crystal & space group & system & theory & volume per atom [Å^3/atom] & lab value \\
\hline
MoTa$_{2}$Zr & P2/m, #10 & at 10 GPa & GGA-PBE & 18 & - \\
In$_{5}$Ni$_{2}$ & I4/mmm, #139 & at 8 GPa & vdW-DF-cx & 18 & - \\
anatase hafnium oxide & - & - & GGA-PBE & 14 & HfO2 (P21/c): volume = 11.53 Å³/atom (diffraction) \\
Mo$_{2}$Nb$_{2}$CN$_{3}$ & P2/m, #10 & -2% uniaxial strain along [010] & SevenNet-0 (machine-learned potential) & 11 & - \\